Calculated properties

crystal; symmetry; case; functional; result; expt.
SiP2O6F2; P-3; -; DFT-LDA; electron effective mass 0.90 m_e; -
ilmenite nickel titanium trioxide; -; -2% strain applied along the [0001] axis; vdW-DF2; net magnetization 0.4 Bohr magnetons per atom; unstrained NiTiO3 (R-3): saturation moment per atom = 0.446 μB (in a saturating field, 1.5 K, pulsed-field magnetisation)